r2SCAN+U predicts that La2CrO2Br4 [P-1] has a formation energy of -2.51 eV/atom.

PBEsol, Reuss's bound at 300 K gives rhombohedral cesium lead fluoride a Reuss bulk modulus at 300 K by PBEsol of 31 GPa.

DFT (r2SCAN) predicts that TbRhIn5 [P4/mmm] has a formation energy of -0.55 eV/atom.

r2SCAN+rVV10 gives Na2RuO3 [C2/m] a volume of 11.0 Å³/atom. Experimentally, Na2RuO3 (C2/c) has a volume of 11.30 Å³/atom (diffraction).

r2SCAN+U gives Sr2TiRuO6 [I4/m] a formation energy of -2.81 eV/atom.

r2SCAN+rVV10 predicts that Cs3LaI6 [P42/m] has a net magnetic moment of 0.00 μB/atom.

hybrid DFT (HSE06) gives Rb5Sc3Mo2S10 [C2/m] a theoretical least direct gap of 1.93 eV.

hybrid DFT (HSE06) predicts that NaAsSeS [Cc] has a theoretical least direct gap of 2.10 eV.

DFT (r2SCAN) gives CuFeO(AsO4) [Pnma] a theoretical least direct gap of 1.45 eV.

DFT (r2SCAN) gives Ba3Nb2O8 [C2] a volume of 17.4 Å³/atom. Experiment gives Ba3Nb2O8 (R-3m) a volume of 17.29 Å³/atom (diffraction).

DFT (r2SCAN) predicts that Sr2SI2 [P-3m1] has a volume of 38.5 Å³/atom.

DFT (r2SCAN) gives BaAu2Si2 [I4/mmm] a theoretical band gap of 0.00 eV.

DFT (r2SCAN) predicts that LiBeP [P6_3mc] has a formation energy of -0.62 eV/atom.

r2SCAN+rVV10 predicts that Zr2SbSe5I [P21/m] (no spin) has a formation energy of -1.15 eV/atom.

DFT (r2SCAN) predicts that Sc3Zr2N4 [R-3m] has a net magnetic moment of 0.00 μB/atom.

r2SCAN+rVV10 predicts that CsNbB2O6 [Pmn21] has a bulk modulus of 56 GPa.

DFT (r2SCAN) gives samarium oxide [P6_322] a volume of 16.7 Å³/atom. Experiment gives Sm2O3 (C2/m) a volume of 14.97 Å³/atom (diffraction).

DFT (r2SCAN) gives Rb2Tl4O7 [P-31m] a density of 8.15 g/cm³, an energy above competing phases of 20 meV/atom and a cohesive energy of 3.24 eV/atom.

DFT (r2SCAN) predicts that sodium dichromate [C2/m] has a formation energy of -1.96 eV/atom. Experiment gives Na2Cr2O7 (P-1) a formation enthalpy of -1.837 eV/atom (298 K).

DFT (r2SCAN) predicts that K2CuAlP2 [Ibam] has a theoretical least direct gap of 1.21 eV.

hybrid DFT (HSE06) gives Cs3SrTlSn3 [C2/m] a theoretical band gap of 1.15 eV.

DFT (r2SCAN) gives NdFeNi3B [P6/mmm] a density of 8.23 g/cm³, an energy above competing phases of 37 meV/atom and a states at Fermi level of 0.60 per eV per atom.

r2SCAN+U gives lithium iron(III) oxide [P2_1] a density of 3.42 g/cm³. Measurements on LiFeO2 (cubic, Fm-3m) find a density of 4.368 g/cm³ (single crystal).

DFT (PBE) predicts that Li6Rh2ZnGe [Amm2] has a volume of 15.1 Å³/atom.